DFT results

[DFT-r2SCAN] BeCu2KS3 (Pmm2): average volume per atom = 18 A^3/atom
[DFT-r2SCAN] higher manganese silicide Mn4Si7: average volume per atom = 12 A^3/atom [measured: volume 12.12 Å³/atom (diffraction)]
[r2SCAN+rVV10] thorium oxysulfide (ThOS) (P4/nmm): average volume per atom = 18 A^3/atom [measured: volume 17.62 Å³/atom (100 K, diffraction)]
[r2SCAN+rVV10] Ac4Pb3 (I-43d): average volume per atom = 38 A^3/atom